First-principles data

According to r2SCAN+D3(BJ), C7H3IN4 (P21) has a volume per atom of 13.1 Å³ per atom. In the lab, C7H3IN4 (P21) shows a volume of 13.22 Å³/atom (100 K, diffraction).

At the SOGGA level, AgCd2InSe4 (Cm) shows a volume per atom of 27.5 Å³ per atom.

At the SevenNet-0 (machine-learned potential) level, BaIrGa2 (P6_3/mmc) shows a volume per atom of 23.9 Å³ per atom.

At the PBEsol level, Ta5W4Ru (P4/mmm) shows a volume per atom of 16.3 Å³ per atom.

At the mBEEF level, Co3Ge (Cmcm) (spin polarisation off) shows a volume per atom of 10.7 Å³ per atom.

At the PBEsol level, Pt7Si (Fm-3m) shows a volume per atom of 14.8 Å³ per atom.

According to MACE-MPA-0 (machine-learned potential), Sb4Te3 (R-3m) (ε_[11-20] = -3%, uniaxial) has a volume per atom of 32.9 Å³ per atom.

At the BLYP level, Cr3Mo3Si2 (R-3) (at 5 gigapascals) shows a volume per atom of 13.4 Å³ per atom.

According to PET-OMAD-S (machine-learned potential), CdGa4Bi4Se (R3m) has a volume per atom of 31.0 Å³ per atom.

According to LDA, Ti2NbVO8 (Pmmm) has a volume per atom of 10.3 Å³ per atom.

According to optB88-vdW, Sn2ZnSb2 (P3m1) has a volume per atom of 30.0 Å³ per atom.

According to HSE06, GaAl4P5 (I-4m2) has a volume per atom of 20.4 Å³ per atom.

At the r2SCAN level, BaCdAsF (P4/nmm) shows a volume per atom of 23.5 Å³ per atom.

At the SevenNet-l3i5 (machine-learned potential) level, Ca4Ag3Ge (R-3m) (ε_[11-20] = -0.8%, uniaxial) shows a volume per atom of 25.3 Å³ per atom.

According to PET-OMat-S (machine-learned potential), In4Sn3 (R-3m) (remark: doubtful: it relaxed to a cell whose proportions differ from the given one's by over 8%) has a volume per atom of 29.2 Å³ per atom.

According to r2SCAN, Hg2SeTe (Pmmn) has a volume per atom of 26.1 Å³ per atom.

According to MS1, Co2VSi2 (I4/mmm) has a volume per atom of 12.1 Å³ per atom.

According to PET-OMat-S (machine-learned potential), Ba2SbTaO6 (R-3) (at 6 gigapascals) has a volume per atom of 15.1 Å³ per atom.

According to MACE-MPA-0 (machine-learned potential), InYPd5AsP (P4mm) has a volume per atom of 17.0 Å³ per atom.

At the N12 level, neptunium(III) chloride (P6_3/m) shows a volume per atom of 25.1 Å³ per atom. When it is measured, the volume is 25.36 Å³/atom (diffraction).

According to PET-OMat-S (machine-learned potential), CuPtPd4Au2 (I4/mmm) has a volume per atom of 15.6 Å³ per atom.

According to HSE06, SrZnIn3 (I4mm) has a volume per atom of 26.3 Å³ per atom.

At the r2SCAN level, Sc5Co4In (P4/mmm) shows a volume per atom of 17.0 Å³ per atom.

At the r2SCAN+SOC level, V2GaGe (P6_3/mmc) shows a volume per atom of 15.6 Å³ per atom.

According to r2SCAN, SrRh2SiGe (Cm) has a volume per atom of 18.6 Å³ per atom.

At the r2SCAN level, LaY2O4 (Cmcm) (-1.5% equibiaxial strain in (001)) shows a volume per atom of 14.6 Å³ per atom.

At the r2SCAN level, BiGaWO6 (P312) shows a volume per atom of 12.8 Å³ per atom.

According to LDA, C14H12F4Br2N2 (P21/c) has a volume per atom of 10.1 Å³ per atom.

According to PBEsol, Sr2Bi2S7 (Imma) has a volume per atom of 25.8 Å³ per atom.

According to PBEsol, Ti4PtAl5 (P4/mmm) has a volume per atom of 15.5 Å³ per atom.

At the r2SCAN level, RuGa2Al6 (P-62m) shows a volume per atom of 15.8 Å³ per atom.

According to PET-MAD-S 1.6 (machine-learned potential), Ga5Sb3Se3 (Pmm2) has a volume per atom of 28.2 Å³ per atom.